Within SevenNet-l3i5 (machine-learned potential), tetragonal MoAg8 [I4/mmm, no. 139] is found to have a V/N of 18.2 Å³/atom.
Within HSE12s, cubic Y3InO [Pm-3m, no. 221] is found to have a V/N of 21.6 Å³/atom.
Within r2SCAN meta-GGA, Sn2Mn2S3Te [Pm] is found to have a V/N of 26.6 Å³/atom.
Within HSE06 hybrid DFT, rhombohedral HfNbGe2 [R-3m, no. 166] is found to have a V/N of 18.7 Å³/atom.
tetragonal tantalum digermanide [P4/nmm, no. 129] was studied in DFT (PBEsol), where its V/N equals 16.6 Å³/atom. Experiment gives TaGe2 (P6222) a volume of 15.79 Å³/atom (diffraction).
Within PET-OMAD-S (machine-learned potential), rhombohedral In4Ga3N7 [R3m, no. 160] is found to have a V/N of 13.7 Å³/atom.
Rh3Pd3Zn3InGa2 [Cmm2] (at 4 GPa) was studied in MACE-MPA-0 (machine-learned potential), where its V/N equals 14.4 Å³/atom.
Within DFT-LDA, MgAg2Cu [I4/mmm] (-2.4% biaxial strain in the (110) plane) is found to have a V/N of 14.7 Å³/atom.
Within HISS, monoclinic Ag2P2O7 [C2/m, no. 12] is found to have a V/N of 12.7 Å³/atom.
orthorhombic Sc2AgZn [Cmcm, no. 63] was studied in r2SCAN meta-GGA, where its V/N equals 19.2 Å³/atom.
tetragonal Hf2Ir [I4/mcm, no. 140] was studied in r2SCAN meta-GGA, where its V/N equals 19.8 Å³/atom.
Within r²SCAN+D3(BJ), monoclinic Bi4SOSe2Cl4 [Cm, no. 8] (+4.5% uniaxial deformation along [001]) is found to have a V/N of 27.7 Å³/atom.
tetragonal Ba4PbO5 [I4, no. 79] (+1% biaxial strain parallel to (001)) was studied in PET-OMat-S (machine-learned potential), where its V/N equals 21.8 Å³/atom.
monoclinic Al3GaN2AsP [Cm, no. 8] was studied in PET-OMat-S (machine-learned potential), where its V/N equals 15.8 Å³/atom.
hexagonal Sc3Au2Sn3 [P-62m, no. 189] was studied in DFT (PBEsol), where its V/N equals 20.7 Å³/atom.
tetragonal AgCd2AlS4 [I-42m, no. 121] was studied in HSE06 hybrid DFT, where its V/N equals 23.4 Å³/atom.